| Formula | Space group | System | Functional | Result | lab value |
|---|---|---|---|---|---|
| BaSrCdSb2 | Cmc21 | - | DFT (r2SCAN) | ΔH_f -1.09 eV/atom | - |
| SiC | Imm2 | -1.6% biaxial strain in the (100) plane | PET-OMat-S (machine-learned potential) | average volume per atom 10.7 Å^3/atom | unstrained SiC (R3m): volume = 10.36 Å³/atom (diffraction) |
| LaPtNiAl | R3m | - | DFT (r2SCAN) | ΔH_f -0.87 eV/atom | - |
| LaCeIr2Ga6 | Amm2 | +2% biaxial strain in the (001) plane | PBEsol+SOC | average DOS within approximately ±0.2 eV of the Fermi level 1.324 states/eV per atom | - |